Calculated properties

formula; symmetry; case; theory; remark; result; experiment
tetragonal FeSb₂O₆; P4₂/mnm; -; r2SCAN; the magnetic order is undecided; "largest local moment 3.54 Bohr magnetons; μ0M 0.47 T; Fermi-level spin polarization magnitude 85 %; energy of the lowest non-ferromagnetic order relative to the ferromagnetic state 3 meV per magnetic atom"; -
Zr4Co2N; Fd-3m; -; PBEsol; -; magnetic moment per atom 0.00 Bohr magnetons per atom; -
monoclinic Tl₂Ag₂GeTe₄; P2/c; (101) facet; r²SCAN+rVV10; perhaps lowered by a distortion; surface energy 0.24 J m⁻²; -
HgZnTeSe; R3m; (10-14) surface; r²SCAN+rVV10; -; surface energy 0.42 J m⁻²; -
Li4Sc2O5; Cmmm; -; HSE06; -; calculated smallest direct gap 5.09 eV; -
Sr4CaSi3; I4/mcm; (102) surface; r2SCAN; -; surface energy 0.73 J m⁻²; -
cubic Sc-Zr-Os compound ScZrOs₂; Fm3̄m; -; r2SCAN; -; phonon-limited resistivity at 300 K along the most conductive direction (r2SCAN) 4.98 uOhm cm; -
cubic mercury ferrite (HgFe₂O₄); Fd3̄m; -; r²SCAN+U; -; compression modulus 165 GPa; -
orthorhombic PdSe2; Pbca; -; r²SCAN+rVV10; -; "calculated density 6.69 g/cm3; formation energy with respect to competing phases 9 meV per atom; crystal binding energy relative to isolated atoms 3.60 eV atom⁻¹; density of states at the Fermi energy 0.042 per eV per atom"; density = 6.77 g/cm³ (distorted pyrite-type orthorhombic)
rhombohedral strontium scandium oxide (Sr₃Sc₄O₉); R3; -; r²SCAN, without spin-orbit coupling, over all directions; -; CBM effective mass 2.17 m₀; -
chalcopyrite zinc germanium diarsenide; -; temperature: 600, bands: hse06, carriers: electrons, doping: 19; r²SCAN's bands fitted to HSE06's (with spin-orbit coupling); -; input bandgap (HSE06+SOC) 0.91 eV; -
cubic yttrium rhodium carbide (YRh₃C); Pm3̄m; -; r2SCAN; -; magnetic moment per atom 0.00 Bohr magnetons per atom; -
tetragonal barium strontium bismuth oxide (BaSr₃Bi₂O); I4mm; temperature: 600, bands: hse06, carriers: electrons, doping: 19; AMSET without the carriers' screening of phonons (r²SCAN's bands fitted to HSE06's, with spin-orbit coupling); -; "AMSET-calculated electron mobility μe at 600 K 41 cm²/(V s); AMSET-calculated n-type mobility at 600 K along the axis with the second-highest mobility 58 cm²/(V s); relative contribution of polar optical phonons to electron scattering in the pure crystal at 600 K 96 %; intrinsic electron–polar-phonon scattering rate at 600 K 164.1 per ps; electron mobility at n = 10¹⁹ cm⁻³ and 600 K (AMSET) 35 cm²/(V s); electrical conductivity at an electron concentration of 10¹⁹ cm⁻³ and 600 K (AMSET) 57 S/cm"; -
baddeleyite-type niobium(V) oxynitride; -; -; HSE06; -; calculated energy gap 2.82 eV; NbON (P21/c): optical gap = 2.1 eV (at an unstated temperature, on a film)
hexagonal zinc monosulfide (ZnS); P6₂22; -; phonons at Γ and the response to a field (r²SCAN+rVV10); -; "εs (AMSET input) 13.8; polar phonon effective energy ħω_eff 32 meV"; -
hexagonal titanium aluminum carbide (TiAl₃C₃); P6₃/mmc; -; r2SCAN; -; formation enthalpy -0.38 eV atom⁻¹; -